r²SCAN predicts that orthorhombic BrIn in Cmcm has a calculated band gap of 1.27 eV. Experimentally, it has a band gap of 2.13 eV (single crystal, 2 K, wavelength-modulated absorption).
r2SCAN+rVV10 predicts that theta-Al2O3 (-1% [010] uniaxial strain) has a calculated band gap of 5.59 eV. In experiments on unstrained Al2O3 (θ, C2/m), the band gap is 7.4 eV.
HSE gives trigonal AsLiSn in P3m1 a calculated band gap of 0.31 eV.
HSE03+SOC gives monoclinic C2Ge3Pb3 in Cm a calculated band gap of 0.00 eV.
r²SCAN predicts that ZrSc2Fe3Pt6 in C2/m has a calculated band gap of 0.00 eV.
HSE predicts that trigonal CdGeO6Te in P312 has a calculated band gap of 3.77 eV.
OFR2 predicts that tetragonal SbSrTi in I4/mmm ((110) plane strained biaxially by +1%, remaining dimensions unchanged) has a calculated band gap of 0.00 eV.
GGA-PBEsol predicts that triclinic Mo2W in P-1 ((010) plane strained biaxially by +3%, remaining dimensions unchanged) has a calculated band gap of 0.00 eV.